| Formula | Symmetry | Case | experiment | Functional | Average volume per atom [A^3/atom] |
|---|---|---|---|---|---|
| indium aluminum nitride (InAl₅N₆) | P3m1, #156 | - | - | TPSS | 11.4 |
| FePtNi2 | Pmm2 | -0.75% uniaxial strain along [100] | - | PBEsol | 12.0 |
| C11b tungsten disilicide | - | uniaxial strain ε = -1.5% along [100] | unstrained WSi2 (I4/mmm): volume = 13.48 Å³/atom (diffraction) | optB88-vdW | 13.7 |
| lithium magnesium tin germanide (Li₂MgSnGe₂) | R3m, #160 | (0001) in-plane biaxial strain of +1.6% | - | PBE | 22.0 |
| MgZn4O5 | R3m | +3% biaxial strain in the (0001) plane | - | rigid-ion Morse (force field) | 12.1 |
| stannite Cu2HgGeS4 | I-42m | - | volume = 19.84 Å³/atom (diffraction) | r2SCAN | 19.9 |
| K2LiVS4 | Fddd | -2% biaxial strain in the (001) plane | - | PBEsol | 24.2 |
| Ge₃Si | P3m1, #156 | - | - | optB86b-vdW | 22.9 |
| ScYN2 | P4/mmm | - | - | LDA | 12.6 |
| niobium nitride (NbN) | Fm3̄m, #225 | - | volume = 10.57 Å³/atom (diffraction) | PW91 | 10.8 |
| TiNi₆Al intermetallic | P4/mmm, #123 | - | - | PBE | 11.5 |
| Cd₄SSe₂Te | P3m1, #156 | - | - | SevenNet-0 (machine-learned potential) | 30.5 |
| Mg2Si | Fm-3m | - | volume = 21.34 Å³/atom (diffraction) | AM05 | 21.4 |
| Ba₃Mg₂ZnB₃O₉F₃ | R3, #146 | - | - | PBE | 14.0 |
| ThGa intermetallic | Pnma, #62 | - | volume = 25.58 Å³/atom (diffraction) | PBEsol | 24.7 |
| titanium orthosilicate (TiSiO₄) | F4̄3m, #216 | - | - | LAK | 20.7 |